Simulation summary

1. TaMoC2 in P4/mmm, -1% uniaxial strain along [110]: r2SCAN+D3(BJ) electronic density of states near the Fermi level (within about 0.2 eV) 0.444 states/eV per atom, total energy per atom referenced to zero strain 2.335 meV per atom, uniaxial tensile stress (negative in compression) -7.157 GPa
2. PbMgZr2O6 in #123: PBEsol E_f -2.5 eV/atom
3. ilmenite-type magnesium titanium trioxide: PBE0 calculated energy band gap 6.0 eV [measured: band gap 3.7 eV (298 K)]
4. CaMgCd2Cl8 in #10, strained +2.25% in shear between [010] and [100]: PBE+D3(BJ) effective mass of electrons 0.47 mₑ
5. CdSnPAs in R3m: PBE+D3(BJ) G_VRH 20.33 GPa, Young's modulus E in the Hill approximation 54.00 GPa, C11 89.74 GPa, C12 47.23 GPa, C13 27.58 GPa, C33 89.42 GPa
6. PtNiGe2 in #26, -0.5% uniaxial deformation along [100]: PET-OMat-S (machine-learned potential) atomic volume 15 Å³/atom
7. TaZrS4 in #10, using the TaPtS4 cell parameters: LDA electronic density of states near the Fermi level (within about 0.2 eV) 0.372 states/eV per atom
8. NaAgO in #216: PBE E_f -0.5 eV/atom
9. Ge3Si in #166: PET-MAD-S 1.6 (machine-learned potential) lowest q = 0 optical phonon frequency ν_opt (minus sign if imaginary) 53.10 1/cm
10. cobaltous oxide (CoO) in #119, strained +2.4% in shear between [110] and [001]: PBEsol+U net spin moment 0.0 μB per atom
11. CrMoO6 in P4mm: PBEsol lowest q = 0 optical phonon frequency ν_opt (minus sign if imaginary) -1080 1/cm
12. NiPd in P-3m1: PBE net spin moment 0.5 μB per atom
13. Sr2TiTaO6 in #87: r²SCAN electronic density of states near the Fermi level (within about 0.2 eV) 0.221 states/eV per atom
14. MgZnSiO4 in #74, +1.2% uniaxial deformation along [010]: r²SCAN a 5.683 Å, lattice parameter b 5.844 Å, unit-cell edge length c 8.060 Å, crystallographic density D_x 4.510 g/cm^3, average nearest-neighbor distance 1.779 Å, shortest Mg nearest-neighbour distance 2.067 Å
15. rock salt titanium(IV) carbide: r²SCAN atomic volume 10 Å³/atom [measured: volume 10.13 Å³/atom (diffraction)]
16. CoIn3 in P42/mnm, +0.75% biaxial strain in the (001) plane: PBEsol electronic density of states near the Fermi level (within about 0.4 eV) 0.440 states/eV per atom, total energy per atom referenced to zero strain 1.088 meV per atom, mean in-plane stress (negative in compression) 1.117 GPa
17. C in Fd-3m, at 1.5 GPa: GW (G₀W₀@PBE) calculated smallest direct gap 7.451 eV [measured: C (diamond, Fd-3m) at ambient pressure: smallest direct gap 7.3 eV]
18. CuBiOTe in P4/nmm, +1% biaxial strain in the (100) plane: r²SCAN total energy per atom referenced to zero strain 1.407 meV per atom, mean in-plane stress (negative in compression) 1.265 GPa
19. CsFeMo2O8 in #164: PBEsol net spin moment 0.4 μB per atom
20. Ag3CuCl4 in #166: HSEsol calculated smallest direct gap 1.633 eV
21. Sr3NbRu2O9 in #65, under biaxial strain of +2% in the (001) plane: PBE a 5.761 Å, lattice parameter b 17.30 Å, unit-cell edge length c 3.949 Å, crystallographic density D_x 5.921 g/cm^3, average nearest-neighbor distance 2.151 Å, shortest O nearest-neighbour distance 1.975 Å
22. ditantalum pentoxide (Ta2O5) in #12, under biaxial strain of -1% in the (001) plane: LDA atomic volume 13 Å³/atom [measured: unstrained Ta2O5 (Pmmm): volume 12.73 Å³/atom (diffraction)]
23. strontium titanium trioxide (SrTiO3) in #160, under biaxial strain of +0.75% in the (11-20) plane: LDA atomic volume 12 Å³/atom [measured: unstrained SrTiO3 (Pm-3m): volume 11.91 Å³/atom (diffraction)]
24. Ta2ReMoP4 in #25: r²SCAN crystallographic density D_x 10.67 g/cm^3, average nearest-neighbor distance 2.466 Å, a 3.271 Å, lattice parameter b 6.458 Å, unit-cell edge length c 5.656 Å, avg. NN distance at the Re site (6 neighbors) 2.451 Å
25. In8SeS4Te3 in #35: PET-MAD-S 1.6 (machine-learned potential) E_f -0.5 eV/atom
26. ferrite (elemental iron): optB88-vdW Debye temperature Θ_D from the average sound velocity 487.3 K [measured: Debye temperature 470 K (α)]
27. SnSi4C5 in #119, under biaxial strain of +0.75% in the (001) plane: LDA calculated smallest direct gap 1.171 eV
28. SiGa in #216: PBE electronic density of states near the Fermi level (within about 0.2 eV) 0.618 states/eV per atom, avg. Fermi velocity v_F 7.263 10⁵ m/s, total-energy difference E − E_I-4m2 68.78 meV per atom
29. In2Cu in #225: PBE (remark: without LO-TO splitting) highest optical phonon frequency at Γ 153 1/cm
30. LaTaCl8 in #3: PBE+D3(BJ) avg. NN distance at the La site (6 neighbors) 2.836 Å
31. Au2CuIn in Pmmm: PBEsol crystallographic density D_x 14.39 g/cm^3, average nearest-neighbor distance 2.833 Å, a 3.952 Å, avg. NN distance at the Cu site (12 neighbors) 2.859 Å
32. RuCo2Ni2Si10 in #166, under biaxial strain of -2% in the (0001) plane: PBEsol atomic volume 13 Å³/atom